Calculated properties

crystal & space group & experiment & method & volume per atom [Å³ per atom] \\
\hline
Na2O2Sr & P-3m1 & - & r2SCAN+rVV10 & 15 \\
GeTi & Pnma & - & r2SCAN+rVV10 & 16 \\
Sr3Au4Ge4 & Immm & - & r²SCAN & 24 \\
hafnium monosilicide & Cmcm & HfSi (Pnma): volume = 16.97 Å³/atom (diffraction) & r²SCAN & 17 \\
Pd5SiTl & P4/mmm & - & r²SCAN & 16 \\
ZrMoO4 & I41/amd & - & r2SCAN+U & 11 \\
CaMg6Zn2 & P-31m & - & r²SCAN & 22 \\
zinc-blende AlAs & F-43m & volume = 22.67 Å³/atom (diffraction) & r²SCAN & 23 \\
Heusler GeLiNi2 & Fm-3m & - & r²SCAN & 11 \\
chalcopyrite cadmium silicon diarsenide & I-42d & - & HSE & 24 \\
Ba23LaO32Sr8 & P4/mmm & - & r2SCAN0 & 20 \\
Cu6GeZn & P-6m2 & - & r2SCAN+rVV10 & 12 \\
HfPd6Sn & P4/mmm & - & BEEF-vdW & 17 \\
monobasic potassium phosphate & P-1 & KH2PO4 (Fdd2): volume = 11.85 Å³/atom (diffraction) & r2SCAN+rVV10 & 12 \\
scheelite-type strontium molybdate(VI) & - & volume = 14.55 Å³/atom (diffraction) & vdW-DF-cx & 14 \\
Pt2In2O7 & Fd-3m & - & HSE & 11 \\